{"compound": "NaAg4Br5", "space_group": "I4/mmm", "method": "PET-OMat-S (machine-learned potential)", "elastic constant C44 [GPa]": 9.02, "Poisson's ratio (Hill average)": 0.368, "longitudinal speed of sound in a polycrystal [km/s]": 2.879, "transverse speed of sound in a polycrystal [km/s]": 1.315, "elastic Debye temperature [K]": 150.3}
{"compound": "Ba2Ag5LaSe5S", "space_group": "Cm", "method": "DFT (r2SCAN)", "remark": "without LO-TO splitting", "highest zone-center phonon [cm-1]": 226}
{"compound": "2H-tantalum(IV) sulfide", "space_group": "P63/mmc", "system": "+3% uniaxial strain parallel to [1-100]", "observed": "unstrained TaS2 (2H, P63/mmc): highest zone-centre phonon 400 cm⁻¹ (Raman spectroscopy)", "method": "r2SCAN+D3(BJ)", "remark": "without LO-TO splitting", "highest zone-center phonon [cm-1]": 404}
{"compound": "Ba2Au2Zn", "space_group": "Immm", "method": "DFT-PBEsol", "remark": "without LO-TO splitting", "highest zone-center phonon [cm-1]": 164}
{"compound": "Mg2CdZnTe4", "space_group": "P-4m2", "method": "DFT (r2SCAN)", "calculated band gap [eV]": 2.02}
{"compound": "Ti5Co", "space_group": "P4/mmm", "method": "EAM (force field)", "remark": "without LO-TO splitting", "highest zone-center phonon [cm-1]": 290}
{"compound": "B3P2Bi", "space_group": "P3m1", "method": "HISS", "volume [Å³/atom]": 14.1}
{"compound": "MgCdS2", "space_group": "P-4m2", "method": "B3LYP", "calculated smallest direct gap [eV]": 3.437}
{"compound": "Sr2CdSe2F2", "space_group": "P-4m2", "method": "DFT (r2SCAN)", "remark": "doubtful: two programs disagree under PBEsol", "birefringence (extraordinary less ordinary index)": -0.177}
{"compound": "Mg2BiSbO6", "space_group": "R-3", "method": "SCAN+rVV10", "hole mass (harmonic mean over directions) [m_e]": 2.239}
{"compound": "Zr4V4Sn3Ge", "space_group": "I4mm", "method": "optPBE-vdW", "volume [Å³/atom]": 19.2}
{"compound": "tungsten digermanide", "space_group": "P6222", "system": "same cell size and shape as CrGe2", "method": "hybrid DFT (HSE06)", "remark": "doubtful: the gap is so narrow that the bands may be crossed or inverted", "calculated smallest direct gap [eV]": 0.755}
{"compound": "Pb3CdS4", "space_group": "C2/m", "method": "hybrid DFT (HSE06)", "remark": "without LO-TO splitting", "highest zone-center phonon [cm-1]": 252}
{"compound": "Sr2AuAl7", "space_group": "P-4m2", "method": "SCAN", "formation energy [eV/atom]": -0.42}
{"compound": "Pb3SnS4", "space_group": "Amm2", "method": "DD-RSH-CAM", "calculated band gap [eV]": 1.24}
{"compound": "Lu2RuP", "space_group": "Amm2", "method": "hybrid DFT (HSE06)", "volume [Å³/atom]": 19.6}
{"compound": "Hf2In2N", "space_group": "R-3m", "system": "same cell size and shape as Ti2In2N", "method": "DFT (r2SCAN)", "lowest optical phonon at the zone centre (negative if imaginary) [cm⁻¹]": 58.70}
{"compound": "kesterite copper cadmium germanium selenide", "space_group": "I-4", "observed": "Cu2CdGeSe4 (I-42m): band gap 1.14 eV (powder, external quantum efficiency edge)", "method": "B1WC", "calculated smallest direct gap [eV]": 0.906}
{"compound": "BaPtS6", "space_group": "P-1", "method": "MS0", "formation energy [eV/atom]": -0.65}
{"compound": "CsRb2NbSe3Te", "space_group": "Cm", "method": "hybrid DFT (HSE06)", "lattice constant a [Å]": 9.128, "lattice constant b [Å]": 10.86, "lattice constant c [Å]": 7.810, "density [g/cm³]": 3.872, "mean distance to the nearest neighbour [Å]": 2.831, "β of the conventional cell [°]": 122.5}
{"compound": "LiYPtSi", "space_group": "F-43m", "method": "DFT (LDA)", "hole mass (harmonic mean over directions) [m_e]": 0.303}
{"compound": "GaAl3BAs5", "space_group": "R3m", "system": "(0001) plane strained biaxially by +0.75%", "method": "DFT (r2SCAN)", "energy relative to the unstrained cell [meV/atom]": 1.279, "mean in-plane stress, positive in tension [GPa]": 1.277}
{"compound": "Li2LaGaO4", "space_group": "I-42m", "method": "r2SCAN+D3(BJ)-ATM", "hole mass (harmonic mean over directions) [m_e]": 1.805}
{"compound": "AgCuHgGeSe4", "space_group": "I-4", "system": "+1% biaxial (100) strain at constant perpendicular cell length", "method": "DFT-PBEsol", "energy relative to the unstrained cell [meV/atom]": 1.882, "mean in-plane stress, positive in tension [GPa]": 1.220}
{"compound": "Ni2GeO4", "space_group": "Fd-3m", "system": "+2% biaxial strain in the (001) plane", "method": "rigid-ion Morse (force field)", "volume [Å³/atom]": 10.3}
{"compound": "ordered ScSe0.5S0.5", "space_group": "R-3m", "method": "DFT (LDA)", "remark": "without LO-TO splitting", "highest zone-center phonon [cm-1]": 369}
{"compound": "SrAgAl6", "space_group": "P4/mmm", "method": "r2SCAN-L", "volume [Å³/atom]": 20.6}
{"compound": "Ba2V2Se2OF2", "space_group": "I4/mmm", "method": "DFT-PBEsol", "remark": "not the ground state; doubtful: it relaxed to a cell whose proportions differ from the given one's by over 8%", "density of states within about 0.2 eV of the Fermi level [states/eV per atom]": 0.446, "spin polarisation near the Fermi level [%]": 16.00, "largest spin moment on one atom [μB]": 0.904}
{"compound": "BaCaBO3F", "space_group": "P-6", "method": "AFQMC", "cohesive energy [eV/atom]": 6.017}
{"compound": "Pd2AuIn", "space_group": "P4/mmm", "method": "DFT-PBEsol", "bulk modulus [GPa]": 168}
{"compound": "hafnium disulphide", "space_group": "R-3m", "method": "DFT (LDA)", "volume [Å³/atom]": 21.4}
{"compound": "Pd2AuIn2", "space_group": "P3m1", "method": "DFT (r2SCAN)", "calculated band gap [eV]": 0.00}